DFT results

With PET-OMat-S (machine-learned potential), we obtain for ScRh2PtB (P4/mmm) a volume per atom of 14 Å3/atom.
With r2SCAN+D3(BJ)-ATM, we obtain for ordered Rb0.75K0.25I (#65) (-1% equibiaxial strain in (001)) a volume per atom of 47 Å3/atom.
With r2SCAN+rVV10, we obtain for I6 Na1 Rb2 Tl1 (#148) a volume per atom of 42 Å3/atom.
Calculations on N1 P3 Sr4 (#8) with r2SCAN yield a volume per atom of 31 Å3/atom.
With CHGNet 0.3.0 (machine-learned potential), we obtain for antiperovskite Ca3SnO (Pm-3m) (-0.75% biaxial strain in the (111) plane) a volume per atom of 23 Å3/atom. In the lab, unstrained Ca3SnO (Pm-3m) shows a volume of 22.59 Å³/atom (diffraction).
With PBEsol, we obtain for MgPtPdSn (Pmmm) a volume per atom of 17 Å3/atom.
Calculations on MnP-type PtGe (Pnma) (-1.5% biaxial strain in the (001) plane) with PBEsol yield a volume per atom of 16 Å3/atom. As measured, unstrained PtGe (Pnma) has a volume of 16.08 Å³/atom (diffraction).
With HSE06, we obtain for Cd1 Pb4 S3 Se2 (#107) a volume per atom of 27 Å3/atom.
With r2SCAN, we obtain for In1 Nb5 (#123) a volume per atom of 19 Å3/atom.
With r2SCAN, we obtain for ordered Ba0.5Sr0.5Ga2 (#191) a volume per atom of 27 Å3/atom.
With HISS+SOC, we obtain for ordered Cd0.25Zn0.75Se0.75Te0.25 (#25) (-1.2% [010] uniaxial strain) a volume per atom of 25 Å3/atom.
Calculations on Al1 C2 Nb4 Si1 (#187) with MACE-MPA-0 (machine-learned potential) yield a volume per atom of 14 Å3/atom.
With PBEsol, we obtain for Ca2CdTeO6 (R3) a volume per atom of 13 Å3/atom.
Calculations on Al6 Si5 (#167) with r2SCAN+D3(BJ)-ATM yield a volume per atom of 19 Å3/atom.
Calculations on chalcopyrite MgSiP2 with MS-B86bl yield a volume per atom of 21 Å3/atom. In experiments on it, the volume is 20.65 Å³/atom (diffraction).
With PET-MAD-S 1.6 (machine-learned potential), we obtain for CaTi2Ir3 (P4/mmm) a volume per atom of 17 Å3/atom.